HSE06 predicts that tetragonal KLiO [I4/mmm] has a calculated band gap of 2.85 eV.
LDA gives hexagonal Zr3Si5 [P-62m] a calculated band gap of 0.00 eV.
GAM predicts that tetragonal Sn2PbSSeTe [I4mm] has a calculated band gap of 0.64 eV.
PBEsol gives monoclinic Ba2Y2Ag2S2Te3Se [Cm] a calculated band gap of 0.70 eV.
WC gives hexagonal NbV3Au3 [P6mm] (remark: not the ground state; doubtful) a calculated band gap of 0.00 eV.
r2SCAN predicts that orthorhombic Sc2CoNi5B4 [Cmmm] has a calculated band gap of 0.00 eV.
WC gives CsSbCl6 [R-3] (-1.2% biaxial strain in the (0001) plane) a calculated band gap of 1.99 eV.
PBEsol+SOC predicts that RbClF [I4/mmm] has a calculated band gap of 2.93 eV.
GW (G0W0@HSE06) gives hexagonal KAgF2 [P6_3/mmc] a calculated band gap of 5.22 eV.
HSE06 predicts that rhombohedral Mg4ZnS2Te3 [R3m] has a calculated band gap of 2.21 eV.
r2SCAN gives C15 LaMg2 [Fd-3m] a calculated band gap of 0.00 eV. As measured, it has a band gap of 0 eV (C15, a metal, no gap).
HSE06 gives AgCoPd2As2 [P-4m2] a calculated band gap of 0.00 eV.
r²SCAN+D3(BJ)-ATM gives Cs2AgBiCl6 double perovskite [Fm-3m] a calculated band gap of 2.17 eV. Experimentally, Cs2AgBiCl6 (Fm-3m) has a band gap of 2.77 eV (cubic double perovskite, powder, optical absorption).
HISS+SOC predicts that monoclinic Y4GaPS2 [P2/m] has a calculated band gap of 0.00 eV.
r²SCAN+rVV10 gives Sc2Zr2FeRuCo2 [I4mm] (+2.4% biaxial strain in the (001) plane) a calculated band gap of 0.00 eV.
PBEsol gives tetragonal CaMgS2 [P4/mmm] a calculated band gap of 2.13 eV.
PBE0 predicts that trigonal InAlPAs [P3m1] (under +3% shear between [1-100] and [0001]) has a calculated band gap of 2.34 eV.
TASK gives tetragonal Sr2MoWO8 [I-4] a calculated band gap of 4.70 eV.
LDA predicts that tetragonal AsSbOS2 [P4/nmm] has a calculated band gap of 0.00 eV.
vdW-DF3-opt1 predicts that monoclinic BSH [P2_1/m] (at the lattice parameters of BSF) has a calculated band gap of 3.19 eV.
PBEsol gives tetragonal NaPtPS4 [I4/mcm] a calculated band gap of 1.39 eV.
PBEsol predicts that monoclinic Sr2Pb4Sb3As [Cm] (remark: doubtful: the gap is so narrow that the bands may be crossed or inverted) has a calculated band gap of 0.11 eV.
PBEsol+DMFT gives Ti6GaO [R-3] a calculated band gap of 0.00 eV.
WC gives tetragonal Ga2Al3N5 [I4/mmm] (under 6 GPa) a calculated band gap of 2.10 eV. In experiments on Ga2Al3N5 (alloy, P63mc), the band gap is 5.0 eV (film, 10 K, band-edge photoluminescence peak).